Computed values

formula & space group & system & functional & remark & result & measured \\
\hline
Bi$_3$SrBa$_4$O$_{12}$ & Im$\bar{3}$m, #229 & - & r²SCAN & - & net spin moment 0.00 μB per atom & - \\
AlCdSbTe & Pca2$_1$, #29 & temperature: 300 & r²SCAN & - & LTC in the direction of easiest heat flow at 300 K from the phonon Boltzmann equation at the r2SCAN level 5.07 W m⁻¹ K⁻¹; average LTC at 300 K excluding isotope scattering, from r2SCAN Boltzmann transport calculations 4.39 W m⁻¹ K⁻¹; fractional four-phonon contribution to the inverse lifetime of heat-carrying phonons at 300 K from Boltzmann transport theory at the r2SCAN level 13.0 %; phonon mean free path at 50% cumulative lattice thermal conductivity at 300 K (BTE, r2SCAN) 203.9 nm; κ$_{ph}$,a (300 K, r2SCAN BTE) 3.82 W m⁻¹ K⁻¹; κ$_L$ along b at 300 K (r2SCAN, phonon BTE) 4.12 W m⁻¹ K⁻¹ & - \\
Hg$_{12}$Na & Im$\bar{3}$, #204 & - & r²SCAN & - & formation energy -0.08 eV per atom & - \\
SnS & Pnma, #62 & - & HSE06+D3 & - & calculated bandgap 0.93 eV & band gap = 1.16 eV (orthorhombic (GeS-type, Pnma), single crystal, 20 K, x-polarised optical absorption) \\
TiTbO$_3$F & P2$_1$/c, #14 & - & HSEsol & 4f moments left out & net spin moment 0.00 μB per atom & - \\
Al$_2$GeSe & I$\bar{4}$2d, #122 & - & r2SCAN+rVV10 & - & formation energy -0.42 eV per atom & - \\
La3O3Se & R-3 & - & r²SCAN & - & ε$_∞$ 8.41; lowest zone-center optical phonon frequency 94 cm^-1; maximum phonon frequency ω$_{max}$ at Γ (with NAC) 494 cm^-1; mean polar phonon frequency 197 cm^-1 & - \\
ordered MgTe$_{0.25}$Se$_{0.75}$ & Pmn2$_1$, #31 & (110) slab & r²SCAN & - & surface energy 0.46 J/m2 & - \\
Ba$_3$Te$_2$O$_9$ & R$\bar{3}$c, #167 & - & r²SCAN & - & electronic part of the relative permittivity at the r²SCAN level 3.63 & - \\
ordered ZnTe$_{0.2}$Se$_{0.8}$ & I$\bar{4}$, #82 & temperature: 300 & r2SCAN+rVV10 & - & r2SCAN BTE lattice thermal conductivity along c at 300 K 13.04 W m⁻¹ K⁻¹ & - \\
Na2UTeO7 & Ama2 & - & r²SCAN & - & ρ 5.89 g cm⁻³; signed distance to the hull of all other phases (positive above) -46 meV atom⁻¹; cohesive energy 4.96 eV per atom & - \\
Sn$_2$InNa & P2$_1$2$_1$2$_1$, #19 & temperature: 300, carriers: holes, doping: 19 & r²SCAN & - & calculated band-gap energy (incl. SOC) 0.35 eV & - \\
Sc$_4$MnS$_7$ & Cm, #8 & - & r²SCAN & - & shear elastic modulus 44 GPa; elastic modulus 113 GPa & - \\
Co7Ni2 & P-31m & (2-1-12) surface & r²SCAN & - & surface energy 2.54 J/m2 & - \\
scheelite-type ReRbO$_4$ & - & (101) slab & r2SCAN+rVV10 & - & surface energy 0.29 J/m2 & - \\
Ga$_6$Mg$_5$ & Cmmm, #65 & - & r2SCAN, for the best-conducting or the mean polarisation & above a zero of ε1 at 2.53 eV that is too damped to count & lowest plasmon excitation energy (polarization-averaged or polarized along the best-conducting direction) 13.23 eV & - \\
chalcopyrite GaAgSe$_2$ & - & - & Boltzmann equation in r2SCAN & - & off-diagonal share of the lattice thermal conductivity at 300 K from r2SCAN Boltzmann transport 14.80 %; highest-to-lowest directional ratio of lattice thermal conductivity κ$_l$ at 300 K obtained by solving the BTE with r2SCAN force constants 1.14; lattice thermal conductivity along the least conductive direction at 300 K (BTE, r2SCAN) 0.77 W m⁻¹ K⁻¹; r2SCAN Boltzmann-equation mean phonon linewidth relative to frequency at 300 K 5.08 %; orientationally averaged κ$_{lat}$ at 300 K from r2SCAN 0.83 W m⁻¹ K⁻¹ & thermal conductivity = 1 W/(m K) (chalcopyrite) \\
C5A3 (Al$_6$Ca$_5$O$_{14}$) & - & - & r²SCAN & - & ρ 3.06 g cm⁻³; signed distance to the hull of all other phases (positive above) 0 meV atom⁻¹; cohesive energy 6.18 eV per atom & density = 3067 kg/m³, or 3.067 g/cm³ (X-ray density) \\
HgY$_2$O$_4$ & C2/m, #12 & (201) slab & r²SCAN & - & surface energy 0.70 J/m2 & - \\
Zr$_2$SiAs$_3$ & P$\bar{4}$m2, #115 & - & r²SCAN & - & ρ 6.49 g cm⁻³; signed distance to the hull of all other phases (positive above) 33 meV atom⁻¹; cohesive energy 5.01 eV per atom; N(E$_F$) 0.26 per eV per atom & - \\
BaGe$_2$O$_5$ & Cmce, #64 & - & phonons at Γ and the response to a field (r2SCAN+rVV10) & - & total (electronic + ionic) dielectric constant passed to AMSET 12.9; ħω_po 54 meV & - \\
A15 GaMo$_3$ & Pm$\bar{3}$n, #223 & - & r²SCAN & - & ρ 9.85 g cm⁻³; signed distance to the hull of all other phases (positive above) -120 meV atom⁻¹; cohesive energy 5.11 eV per atom; N(E$_F$) 0.44 per eV per atom & - \\
V$_5$TlSe$_8$ & Cm, #8 & - & r²SCAN & the magnetic order is undecided & maximum local magnetic moment 1.89 μB; magnetization 0.39 T & - \\
Zn$_2$SrLi$_2$Si$_2$ & R$\bar{3}$m, #166 & - & r²SCAN & - & bulk elastic modulus 49 GPa & - \\
Pd$_5$MnS & P4/mmm, #123 & - & Boltzmann equation in the hybrid HSE06 & - & off-diagonal share of the lattice thermal conductivity at 300 K in an HSE06 BTE calculation 7.78 %; mean ratio of phonon linewidth to phonon frequency at 300 K from the Boltzmann equation with HSE06 force constants 3.11 % & - \\
Mg$_2$BaP$_2$ & P$\bar{3}$m1, #164 & - & r²SCAN & - & shear elastic modulus 41 GPa; elastic modulus 98 GPa & - \\
Sn$_3$Al$_2$La$_2$ & C2/m, #12 & - & r²SCAN & - & formation energy -0.56 eV per atom & - \\
TiAl$_4$O$_8$ & C2/m, #12 & - & r2SCAN+rVV10 & - & shear elastic modulus 104 GPa; elastic modulus 264 GPa & - \\
Bi$_4$Ba$_3$O$_{12}$ & Im$\bar{3}$m, #229 & - & r²SCAN & - & ρ 7.63 g cm⁻³; signed distance to the hull of all other phases (positive above) 21 meV atom⁻¹; cohesive energy 4.34 eV per atom; N(E$_F$) 0.08 per eV per atom & - \\
Sn$_4$Al$_2$O$_{11}$ & P$\bar{1}$, #2 & temperature: 300 & Boltzmann equation in the hybrid HSE06 & - & mean phonon thermal conductivity at 300 K from Boltzmann transport with the HSE06 hybrid functional 15.16 W m⁻¹ K⁻¹; LTC in the most thermally resistive direction at 300 K from the phonon Boltzmann equation at the HSE06 level 11.62 W m⁻¹ K⁻¹; κ$_L$ anisotropy (max/min) at 300 K from the HSE06 phonon BTE 1.48; mean ratio of phonon linewidth to phonon frequency at 300 K from the Boltzmann equation with HSE06 force constants 0.90 %; off-diagonal share of the lattice thermal conductivity at 300 K in an HSE06 BTE calculation 2.00 % & - \\
GaPdSm & Pnma, #62 & - & Meep, on r2SCAN & - & wire-grid polarizer extinction ratio at 193 nm 13.3 dB; transmittance of the wire-grid polariser at a wavelength of 193 nm 25 % & - \\
Zn$_6$Sr$_2$Si$_3$ & P$\bar{6}$2m, #189 & - & r²SCAN & - & width of the hyperbolic energy window 0.08 eV; C* value in CIELAB colour space 5; L* 77; a* (redness/greenness) 1; b* value -5; lowest principal plasma energy 2.07 eV & - \\